Computed values

According to DFT-r2SCAN, PdAuBi6 (space group R-3, no. 148) has a D(E) averaged from about 0.4 eV below to about 0.4 eV above E_F of 0.479 states/eV per atom.
According to BEEF-vdW, Sb substituting for S in 1T-PtS2 (space group P-3m1) (1 in 18) (remark: doubtful) has a total magnetic moment per cell of 0.400 Bohr magnetons and a maximum local spin moment of 0.048 Bohr magnetons.
At the r²SCAN+D3(BJ)-ATM level, Zr3Al2O (space group P4132, no. 213) shows a D(E) averaged from about 0.4 eV below to about 0.4 eV above E_F of 0.466 states/eV per atom.
According to DFT (LDA), Ti2ZnSn (space group P4/mmm, no. 123) has a D(E) averaged from about 0.4 eV below to about 0.4 eV above E_F of 0.828 states/eV per atom.
According to PBEsol+DMFT, L10 MnPd (space group P4/mmm) has a maximum PM-phase persistent d-shell moment of 3.972 Bohr magnetons and a largest unscreened (instantaneous) d-shell local moment of 4.054 Bohr magnetons.
At the DFT (LDA) level, Sr2CuO2F2 (space group Fmmm) shows a D(E) averaged from about 0.4 eV below to about 0.4 eV above E_F of 0.123 states/eV per atom.
At the r²SCAN+SOC level, the (110) surface of MoPt3 (space group Pmmm) (6.8 Å film) shows a calculated band gap E_g of 0.00 eV.
According to PET-OMat-S (machine-learned potential), Ca2Au2Al (100) (space group C2/c, no. 15) (4.9 Å film) has a surface energy γ of 0.62 J/m^2.
At the EAM (force field) level, AgAl3 (100) (space group Pmmn, no. 59) (5.8 Å film) shows a surface energy γ of 1.07 J/m^2.
At the DFT-HSE06 level, the (110) surface of TaRhCuGa (space group F-43m) (6.5 Å film) shows a vacuum work function of 4.61 eV.
According to HSEsol+SOC, the (100) surface of Ca2Ag (space group I4/mcm) (14.8 Å film) (remark: doubtful: it includes the strain energy of another functional's geometry) has a surface energy γ of 0.70 J/m^2.
At the SOGGA level, the (110) surface of WAl (space group P4/nmm) (11.5 Å film) shows a vacuum work function of 4.70 eV.
At the DFT-r2SCAN level, SrHfPt (100) (space group P4/nmm, no. 129) (11.7 Å film) shows an average nearest-neighbor distance of 2.847 Å, a distance between the top and bottom atomic planes of the slab of 9.676 Å and a min. internuclear distance of 2.531 Å.
According to DFT (LDA), Sc2Ag2C (space group R-3m, no. 166) has a calculated band gap E_g of 0.00 eV.
According to vdW-DF-C09, the point defect Ga(Pb) in CsKMgPb (space group Pm, no. 6) (1 in 12) has a calculated E_gap (HOMO-LUMO) of 0.000 eV.
At the DFT-HSE06 level, Na3WO4Cl (space group P4/nmm, no. 129) shows a unit-cell parameter a of 7.523 Å and a cell parameter along the c axis of 5.358 Å. When Na3WO4Cl (P4/nmm) is measured, a = 7.518, c = 5.36 Å (293 K, diffraction).